Calculations on tetragonal SrAg$_{5}$Ga [I-4m2, tetragonal] with DFT-r2SCAN yield a heat of formation of -0.16 eV atom⁻¹.
Calculations on CaNiMnGe2 [I-4m2] with DFT-r2SCAN yield a heat of formation of -0.51 eV atom⁻¹.
Calculations on rhombohedral SrLaBiS [R3m, rhombohedral] with DFT-HSE06 yield a D$_{calc}$ of 5.989 g/cc, an avg. NN distance r$_{NN}$ of 3.131 Å, a lattice parameter a of 4.517 Å, a cell parameter along the c axis of 22.01 Å and an avg. NN distance at the Bi site (6 neighbors) of 3.260 Å.
With MACE-MPA-0 (machine-learned potential), we obtain for tetragonal LaRh$_{2}$Zn$_{2}$B [P4/mmm, tetragonal] (remark: without LO-TO splitting) a highest phonon wavenumber at q = 0 (without LO–TO splitting) of 478 cm^-1.
With GFN1-xTB (tight binding), we obtain for tetragonal Ti$_{3}$HfCN$_{3}$ [P4/mmm, tetragonal] a bulk modulus of 223 GPa.
With MACE-MPA-0 (machine-learned potential), we obtain for orthorhombic YB [Cmcm, orthorhombic] an average volume per atom of 18.6 Å³ per atom.
With DFT-r2SCAN, we obtain for SrCu3O4 [Cmmm] (-1% uniaxial strain along [010]) a lattice parameter a of 5.489 Å, a cell length b of 10.81 Å, a cell parameter along the c axis of 3.568 Å, a D$_{calc}$ of 5.371 g/cc, an avg. NN distance r$_{NN}$ of 2.009 Å and a shortest Sr nearest-neighbour distance of 2.636 Å.
Calculations on InGa4P4Sb [R3m] with PET-OMAD-S (machine-learned potential) yield an elastic constant C$_{44}$ of 28.44 GPa, an isotropic Poisson ratio (VRH) of 0.298, a calculated Vickers hardness (empirical relation) of 4.711 GPa, an aggregate compressional wave velocity V$_{P}$ of 4.793 km s⁻¹, an aggregate shear-wave velocity V$_{S}$ of 2.570 km s⁻¹ and a θ$_{D}$ from the mean sound velocity of 302.8 K.
Calculations on tetragonal TaNi [P4/mmm, tetragonal] (fixed TaPt cell) with r2SCAN+rVV10 yield a computed E$_{gap}$ of 0.00 eV.
Measurements on SnS2 (P-3m1) find a thermal conductivity of 3.45 W/(m K) (nanostructure, 16 nm, in the basal plane, 295 K, microfabricated thermoelectric measurement platform). With rev-vdW-DF2, we obtain for 2H-SnS$_{2}$ ([1-100], [0001] shear strain component = +0.75%) a wavenumber of the lowest-lying optical phonon at the Brillouin zone centre (negative if imaginary) of 193.5 cm^-1, a mean phonon thermal conductivity κ$_{ph}$ at a temperature of 300 K of 9.436 W/(m K), a κ$_{lat}$ ⊥ c at 300 K of 13.08 W/(m K) and a κ$_{l}$,avg (300 K, no isotope scattering) of 9.618 W/(m K).
With DFT-PBEsol, we obtain for rhombohedral GaAlN$_{2}$ [R-3m, rhombohedral] (uniaxially strained by +2.4% along [11-20], zero transverse strain) a ΔE vs. the undeformed cell of 8.101 meV atom⁻¹ and a uniaxial stress (+ tensile, − compressive) of 12.04 GPa.
With DFT-PBEsol, we obtain for tetragonal Au$_{2}$ZnSiS$_{4}$ [I-42m, tetragonal] an average volume per atom of 20.0 Å³ per atom.
With PET-OMat-S (machine-learned potential), we obtain for orthorhombic BaSrPdAg [Amm2, orthorhombic] (remark: without LO-TO splitting) a highest phonon wavenumber at q = 0 (without LO–TO splitting) of 116 cm^-1.
Calculations on trigonal Ba$_{2}$H$_{3}$Br [P-3m1, trigonal] (fixed Ba$_{2}$H$_{3}$I cell) with DFT-r2SCAN yield a wavenumber of the lowest-lying optical phonon at the Brillouin zone centre (negative if imaginary) of 56.96 cm^-1, an average ε$_{∞}$ of 3.740, a mean long-wavelength refractive index of 1.934 and a birefringence n$_{∥}$ − n$_{⊥}$ relative to the optic axis of -0.094.
With DFT-r2SCAN, we obtain for monoclinic MgPbCdSnTe$_{4}$ [P2/m, monoclinic] (remark: without LO-TO splitting) a highest phonon wavenumber at q = 0 (without LO–TO splitting) of 172 cm^-1.
Calculations on monoclinic Si$_{2}$GeSn [Cm, monoclinic] with DFT-PBEsol yield a density of states N(E) averaged over approximately E$_{F}$ ± 0.2 eV of 0.341 states/eV per atom, a mean carrier speed at the Fermi energy of 9.085 10⁵ m/s, an intraband plasma frequency ω$_{p}$ (isotropic average) of 7.178 eV and a ρ$_{0λ}$ averaged over transport directions of 10.60 10⁻¹⁶ Ω m².
Measurements on unstrained MoTe2 (P63/mmc) find a highest zone-centre phonon of 290 cm⁻¹ (micro-Raman). Calculations on 2H-MoTe$_{2}$ (+1% uniaxial deformation along [0001]) with r2SCAN+rVV10 (remark: without LO-TO splitting) yield a highest phonon wavenumber at q = 0 (without LO–TO splitting) of 293 cm^-1.
With PET-OMat-S (machine-learned potential), we obtain for monoclinic Ba$_{2}$SrMg$_{2}$As$_{4}$ [C2/m, monoclinic] an average volume per atom of 29.1 Å³ per atom.
Calculations on rhombohedral Ca$_{2}$Zn$_{3}$O$_{5}$ [R3m, rhombohedral] with MACE-MPA-0 (machine-learned potential) yield a heat of formation of -2.03 eV atom⁻¹.
With DFT-r2SCAN, we obtain for monoclinic La$_{2}$Pt$_{2}$Cd [C2/m, monoclinic] a lattice parameter a of 7.652 Å, a cell length b of 8.476 Å, a cell parameter along the c axis of 4.729 Å, a D$_{calc}$ of 10.75 g/cc, an avg. NN distance r$_{NN}$ of 2.890 Å and an average bond length from Cd to its 4 closest atoms of 2.866 Å.
With mBEEF, we obtain for hexagonal Hf$_{2}$S [P6$_{3}$/mmc, hexagonal] ((10-10) in-plane biaxial strain of -1.2%) (remark: doubtful) a density of states N(E) averaged over approximately E$_{F}$ ± 0.2 eV of 0.400 states/eV per atom.
With PET-MAD-S 1.6 (machine-learned potential), we obtain for orthorhombic PbMg$_{2}$ZnSeTe$_{3}$ [Amm2, orthorhombic] (fixed HgMg$_{2}$ZnSeTe$_{3}$ cell) a wavenumber of the lowest-lying optical phonon at the Brillouin zone centre (negative if imaginary) of 16.71 cm^-1.
Calculations on monoclinic Sr$_{2}$CaSnTe$_{4}$ [P2/m, monoclinic] with WC yield a heat of formation of -1.33 eV atom⁻¹.
With MACE-MPA-0 (machine-learned potential), we obtain for tetragonal Ta$_{8}$NiSi$_{3}$ [P422, tetragonal] a heat of formation of -0.50 eV atom⁻¹.